With PBEsol, we obtain for AgCuAl2O4 (P-6m2) (-2.4% biaxial strain in the (0001) plane) a V/N of 10.0 Å³ per atom. Calculations on Au3Cu (Pm-3m) (-2% biaxial strain in the (110) plane) with HSE06 yield a V/N of 16.1 Å³ per atom. When unstrained Au3Cu (Pm-3m) is measured, the volume is 17.07 Å³/atom (diffraction). Calculations on SrAg2O2 (I4_1/amd, No. 141) with r2SCAN+D4 yield a V/N of 16.4 Å³ per atom. With r2SCAN+D3(BJ), we obtain for ordered In0.8Ga0.2As0.8Sb0.2 (R3m, No. 160) a V/N of 28.2 Å³ per atom. With PET-OMat-S (machine-learned potential), we obtain for Cr4Pd (Fmmm, No. 69) a V/N of 12.4 Å³ per atom. With r2SCAN, we obtain for MgAu2SnTe4 (I-4, No. 82) a V/N of 32.8 Å³ per atom. Calculations on Ba3MgO4 (Pm-3m, No. 221) with vdW-DF2 yield a V/N of 20.9 Å³ per atom. Calculations on Hf3Ir6Zn2Ga (Immm, No. 71) with HSE06 yield a V/N of 15.5 Å³ per atom. Calculations on ordered Cu2HgSi0.5Ge0.5S4 (Pm, No. 6) (+0.5% uniaxial strain along [100]) with HSE06 yield a V/N of 19.9 Å³ per atom. Calculations on MnCo5Pt2 (I4/mmm, No. 139) with PBEsol yield a V/N of 11.9 Å³ per atom. With LDA, we obtain for BaSeS (Cmcm, No. 63) a V/N of 28.4 Å³ per atom. Calculations on ordered Cs0.5Rb0.5H2N (Pm, No. 6) (+3% biaxial strain in the (001) plane) with PET-MAD-S 1.6+D3(BJ) (machine-learned potential) yield a V/N of 16.6 Å³ per atom. With MACE-MPA-0 (machine-learned potential), we obtain for Ca3Nb2O8 (C2/m, No. 12) a V/N of 15.5 Å³ per atom. Calculations on Ba2AgO2F (R-3m, No. 166) with r2SCAN yield a V/N of 22.5 Å³ per atom. With PET-OMAD-S (machine-learned potential), we obtain for KSr2NSe (P4/mmm, No. 123) a V/N of 26.1 Å³ per atom. Calculations on Ti3Mg2 (R-3m, No. 166) (-1.6% biaxial strain in the (0001) plane) with MACE-MPA-0 (machine-learned potential) yield a V/N of 18.5 Å³ per atom. With r2SCAN, we obtain for sodium cadmium phosphate (I-4, No. 82) (+3% biaxial strain in the (100) plane) a V/N of 15.8 Å³ per atom. In experiments on unstrained NaCdPO4 (Pna21), the volume is 12.71 Å³/atom (diffraction). Calculations on ZrSiC2 (Pmn21) with r2SCAN yield a V/N of 11.8 Å³ per atom. Calculations on MnLi5 (Cmmm, No. 65) with r2SCAN+rVV10 (remark: not the ground state) yield a V/N of 19.0 Å³ per atom. Calculations on La3Bi6SbAs2 (C2/m) (+1% biaxial strain in the (010) plane) with PBEsol yield a V/N of 28.3 Å³ per atom. With HISS, we obtain for K2TeBr4I2 (I4/m, No. 87) a V/N of 37.9 Å³ per atom. With r2SCAN-L, we obtain for ordered TaTiGe0.5Si0.5 (P4mm, No. 99) a V/N of 15.9 Å³ per atom. Calculations on ordered Sn0.5Si0.5O2 (Pnc2, No. 30) with r2SCAN yield a V/N of 9.8 Å³ per atom. With AM05, we obtain for YScAsTe (R3m, No. 160) a V/N of 24.1 Å³ per atom. With HSE06, we obtain for KF2 (I4/mmm, No. 139) a V/N of 17.2 Å³ per atom. With HSEsol+SOC, we obtain for RuAl7 (P2/m) a V/N of 15.1 Å³ per atom. With PBEsol, we obtain for Ga4AlN4Sb (Imm2, No. 44) a V/N of 13.5 Å³ per atom. Calculations on Ti4Mo (I4/m, No. 87) with HSE06 yield a V/N of 16.9 Å³ per atom. Calculations on Rb2ZnGeS4 (I-42m) with PET-OMAD-S (machine-learned potential) yield a V/N of 24.3 Å³ per atom. Calculations on Mg3Pd6Ag2Au (C2/m, No. 12) (-0.8% biaxial strain in the (001) plane) with SevenNet-l3i5 (machine-learned potential) yield a V/N of 16.1 Å³ per atom. With r2SCAN, we obtain for In4P3As (P3m1) (+2.4% uniaxial strain along [0001]) a V/N of 26.8 Å³ per atom. Calculations on KBrCl2 (P6_3/mmc, No. 194) with rSCAN yield a V/N of 39.6 Å³ per atom.